Computed values

Compound; Method; Unit-cell edge length a [Å]; Unit-cell edge length c [Å]; Mass density [g cm⁻³]; Mean NN distance [Å]; Mean separation ⟨d⟩ between sodium and its 6 closest neighbors [Å]; lab value
eitelite MgNa₂C₂O₆; DFT-PBE; 4.993; 16.61; 2.644; 1.564; 2.497; a = 4.939, c = 16.382 Å (single crystal, synchrotron single-crystal XRD), density = 2.737 g/cm³ (eitelite)